Simulation summary

Q: What does GGA-PBE give for a (001)-oriented surface of Co2GeSi (P2_1, No. 4) (d_slab = 9.1 Å)?
A: The WF is 4.5 eV.

Q: What does GGA-PBEsol give for a (100)-oriented surface of WMo3C4 (Imm2, No. 44) (d_slab = 5.8 Å)?
A: The WF is 4.4 eV.

Q: What does rev-vdW-DF2 give for a (111)-oriented surface of L12 VIr3 (d_slab = 11.0 Å)?
A: The WF is 5.6 eV.

Task: estimate the GGA-PBEsol result for a (100)-oriented surface of Ag2CuSn (Pmn2_1, No. 31) (d_slab = 4.6 Å).
Answer: WF 4.5 eV

Q: What does LDA give for the (11-20) surface of MnVC2 (P-6m2) (8.0 Å film) (remark: doubtful)?
A: The WF is 4.6 eV.

Q: What does GGA-PBEsol give for a (110)-oriented surface of CsCl-type MnPd (d_slab = 17.4 Å) (remark: not the ground state)?
A: The WF is 4.6 eV.

Q: What does GGA-PBEsol give for a (110)-oriented surface of NbRu2Al (Fm-3m, No. 225) (d_slab = 6.5 Å)?
A: The WF is 4.6 eV.

Task: estimate the GGA-PBEsol result for a thin (110)-oriented layer of Ni2ZnGa (~8 Å thick, outermost Ga replaced by Pb).
Answer: WF 4.2 eV

Task: estimate the GGA-PBE result for a thin (111)-oriented layer of Ag3Au (~9 Å thick, outermost Au replaced by Al).
Answer: WF 4.6 eV

Task: estimate the revTPSS result for a (0001)-oriented surface of hexagonal WSi2 (d_slab = 11.0 Å).
Answer: WF 4.3 eV
As measured, WSi2 (I4/mmm) has a work function of 4.7 eV (approximate mid-value of reported values).

Q: What does RPBE give for an isolated sheet of HfTiV2O8?
A: The WF is 6.1 eV.

Task: estimate the WC result for a (001) film of HfC (about 12 Å thick).
Answer: WF 4.2 eV

Task: estimate the GGA-PBEsol result for the (110) surface of Ta (Im-3m) (7.0 Å film).
Answer: WF 4.9 eV
When it is measured, the work function is 4.8 eV (bcc, single crystal, (110) face, thermionic emission).

Q: What does GGA-PBE give for a (110)-oriented surface of LaNiSi (I4_1md, No. 109) (d_slab = 7.3 Å)?
A: The WF is 3.4 eV.

Task: estimate the GGA-PBE result for a (001)-oriented surface of CaGe (Cmcm, No. 63) (d_slab = 7.9 Å).
Answer: WF 3.5 eV

Task: estimate the r²SCAN result for a (101)-oriented surface of LaRu2P2 (I4/mmm, No. 139) (d_slab = 7.6 Å) (remark: doubtful: the cells may differ in a second way, such as a distortion that only some of them made, so their differences needn't come from the stated change).
Answer: WF 4.7 eV

Task: estimate the LDA result for the (10-10) surface of Hf2CN (P-3m1) (10.9 Å film).
Answer: WF 3.6 eV

Task: estimate the LDA result for an isolated sheet of Mo3Nb2VS12.
Answer: WF 6.3 eV

Task: estimate the r²SCAN+SOC result for a thin (111)-oriented layer of ThTl3 (~11 Å thick, outermost Th replaced by Lu) (remark: doubtful).
Answer: WF 4.0 eV

Task: estimate the LDA result for a (10-11)-oriented surface of B6P (R-3m, No. 166) (d_slab = 9.5 Å).
Answer: WF 6.0 eV

Task: estimate the r²SCAN result for a (100)-oriented surface of TiW3 (C2/m, No. 12) (d_slab = 13.4 Å).
Answer: WF 4.8 eV

Q: What does LDA give for a sheet of MoReS4 (Pm) (1 layer)?
A: The WF is 4.7 eV.

Task: estimate the GGA-PBE result for a (110)-oriented surface of B2 ScAg (Pm-3m, No. 221) (d_slab = 7.3 Å).
Answer: WF 3.5 eV

Task: estimate the LDA result for a Br atom occupying a Te lattice site (Br_Te) in a sheet of MoSTe (1 in every 12 substituted) (remark: doubtful).
Answer: WF 4.9 eV

Q: What does GGA-PBE give for a (111)-oriented surface of L12 Fe3Pd (Pm-3m, No. 221) (d_slab = 8.6 Å)?
A: The WF is 4.7 eV.

Task: estimate the GGA-PBEsol result for a (11-20)-oriented surface of θ-TaN (d_slab = 5.9 Å).
Answer: WF 4.4 eV
As measured, TaN (phase not stated) has a work function of 4.3 eV (film, approximate, gate metal).

Q: What does GGA-PBE give for a (100)-oriented surface of PdNiGeSi (Pmn2_1, No. 31) (d_slab = 6.8 Å)?
A: The WF is 4.5 eV.

Q: What does LDA give for a vanadium atom occupying a W lattice site in a sheet of WSe2 (1 in every 12 substituted)?
A: The WF is 5.5 eV.

Q: What does HSE give for a (110)-oriented surface of monoclinic Cr3Te4 (d_slab = 11.2 Å) (remark: doubtful: this k-mesh is coarse for a metal)?
A: The WF is 5.2 eV.
In experiments on Cr3Te4 (C2/m), the work function is 5.49 eV (film, 7 nm, synchrotron photoemission).

Q: What does GGA-PBEsol give for the (110) surface of ZrTiSi4 (F222) (8.5 Å film)?
A: The WF is 4.0 eV.

Task: estimate the GGA-PBE result for a (11-20)-oriented surface of Ru2NiCu (R-3m, No. 166) (d_slab = 7.8 Å).
Answer: WF 4.5 eV

Q: What does RPBE give for a (110)-oriented surface of Hf2RuNi (P4/mmm, No. 123) (d_slab = 9.1 Å)?
A: The WF is 4.0 eV.